DFT results

Formula  Symmetry  Functional  Remark  Volume per atom [Å^3/atom]  observed
Cu2GeSe3  Cm  PBEsol  doubtful: it relaxed to a cell whose proportions differ from the given one's by over 8%  21.3  Cu2GeSe3 (Cc): volume 21.48 Å³/atom (293 K, diffraction)
monoclinic HfMoO₅  Pm  PBEsol  -  12.8  -
orthorhombic Mg₄La₂PdPt  Amm2  SOGGA  -  22.8  -
VMo4Si3  I4/mcm  SevenNet-l3i5 (machine-learned potential)  -  14.1  -
scheelite-type lutetium orthovanadate  I4₁/a  HSE06  -  11.4  LuVO4 (I41/amd): volume 12.80 Å³/atom (298 K, diffraction)
Mo3Pb  Pm-3n  r2SCAN  -  17.1  -
trigonal RhCo₂Ni  P3m1  PBEsol  -  11.4  -
tetragonal Ni₃CuAl₂  P4/mmm  TM  -  11.4  -
cubic LaAgZn₂  Fm3̄m  r2SCAN  -  20.7  -
tetragonal MoMn₂Ga  P4/mmm  PBEsol  -  12.6  -
1T-PtS2  P-3m1  GFN1-xTB (tight binding)  -  16.1  volume 18.26 Å³/atom (diffraction)
orthorhombic InGaS₃  Cmc2₁  BEEF-vdW  -  24.2  -
tetragonal Ti₂W  I4/mmm  PBEsol  -  16.1  -
tetragonal Ba₈Sr₃CaN₄Bi₄  I4/mmm  r2SCAN  -  32.0  -
orthorhombic WMo  Cmme  r2SCAN  -  15.8  -
orthorhombic MgZnHg₂Te₄  Fmm2  PET-OMAD-S (machine-learned potential)  -  32.5  -